DFT results

formula	symmetry	method	remark	calculated band gap [eV]	observed
Y$_{2}$NbReN$_{6}$	No. 4	r2SCAN	-	1.3	-
Mn$_{2}$Rh$_{4}$AlSi	No. 166	r2SCAN	-	0.0	-
Cs$_{2}$Pd$_{3}$F$_{12}$	No. 115	r2SCAN	-	0.0	-
RaBiO$_{2}$I	No. 63	r2SCANh	-	3.9	-
AuN3Tm4	P63/mmc	r2SCAN	4f levels left out	0.0	-
GdCo3Be2	P6/mmm	r2SCAN	-	0.0	-
LiBi$_{2}$O$_{3}$(IO$_{3}$)	No. 146	HSE06	-	3.5	-
AgCuBr$_{2}$	No. 122	HSEsol	-	1.9	-
Rb$_{2}$Ba$_{4}$S$_{5}$	No. 164	HSE06	-	3.4	-
Ca$_{2}$Pd$_{4}$GeSb	No. 31	PBEsol	-	0.0	-
α-NaFeO2-type SrHfN$_{2}$	-	DD-r2SCANH with spin-orbit coupling	-	1.2	-
NaSr$_{2}$LaTe$_{4}$	No. 10	HSE06	-	1.7	-
PbMnF$_{6}$	No. 225	r2SCAN+U	-	0.2	-
Tl$_{2}$LuYTe$_{4}$	No. 121	HSEsol	-	1.3	-
LiBO$_{2}$	No. 14	HSE06	-	7.5	optical gap 7.56 eV (vacuum-UV transmission cutoff)
RbPbBr$_{3}$	No. 62	DD-RSH-CAM with spin-orbit coupling	-	4.2	-
Li$_{2}$SrSiS$_{4}$	No. 121	r2SCANh	-	3.8	band gap 3.94 eV (powder, 295 K, diffuse reflectance)
L12 Pt$_{3}$Pb	-	r2SCAN	-	0.0	-
Cu$_{8}$B$_{24}$S$_{13}$	No. 1	DD-r2SCANH with spin-orbit coupling	-	2.0	-
Na$_{8}$Cd$_{3}$S$_{7}$	No. 44	r2SCAN	-	2.3	-
Sc$_{2}$AlGe$_{2}$	No. 127	PBE	-	0.0	-
Hf$_{4}$O$_{5}$N$_{2}$	No. 8	HSE06	-	4.2	-
KPb2Br5	I4/mcm	HSE06	-	3.8	KPb2Br5 (monoclinic, P21/c): optical gap 3.46 eV (optical absorption edge)
SrV$_{2}$O$_{6}$	No. 139	HSE06	-	2.0	-